K<sub>2</sub>CAs<sub>2</sub> (I4/mmm); r2SCAN; computed direct gap E<sub>g</sub>,dir: 1.800 eV
Ag3AuCd2Ge2S4Se4 (C2); SCAN0; computed direct gap E<sub>g</sub>,dir: 2.282 eV
Cd2SiGeP3Bi (P1); SCAN; computed direct gap E<sub>g</sub>,dir: 0.597 eV
C8H9BrN2O3 (P-1); LDA; computed direct gap E<sub>g</sub>,dir: 3.273 eV
Cd<sub>4</sub>SSe<sub>3</sub> (Cmmm); r2SCAN (remark: doubtful: the gap is so narrow that the bands may be crossed or inverted); computed direct gap E<sub>g</sub>,dir: 0.073 eV
Si2H2Cl4 (P21/c); TASK; computed direct gap E<sub>g</sub>,dir: 6.024 eV
Zr<sub>4</sub>N<sub>2</sub>O<sub>5</sub> (I4cm), -1% biaxial strain in the (110) plane; PBEsol; computed direct gap E<sub>g</sub>,dir: 2.423 eV
ZrSn2PtS8 (P3m1), +3% uniaxial strain along [1-100]; HSE06; computed direct gap E<sub>g</sub>,dir: 1.963 eV
Ag<sub>2</sub>SiS<sub>3</sub> (Cmc2<sub>1</sub>); r2SCAN; computed direct gap E<sub>g</sub>,dir: 2.133 eV
La2PdZnO6 (R-3); ωB97X; computed direct gap E<sub>g</sub>,dir: 8.142 eV
BaY2N2 (I4/mmm); HSE06; computed direct gap E<sub>g</sub>,dir: 0.181 eV
Al2O3 (P63/mmc); LC-ωPBE; computed direct gap E<sub>g</sub>,dir: 11.95 eV; Hill shear modulus: 126.1 GPa; E<sub>VRH</sub>: 322.4 GPa; elastic tensor component C<sub>11</sub>: 415.2 GPa; elastic tensor component C<sub>12</sub>: 238.7 GPa; elastic tensor component C<sub>13</sub>: 114.1 GPa; vs measured: Al2O3 (R-3c): shear modulus = 163.1 GPa; Al2O3 (corundum, R-3c): Young's modulus = 400 GPa; Al2O3 (α, R-3c): band gap = 8.7 eV (single crystal)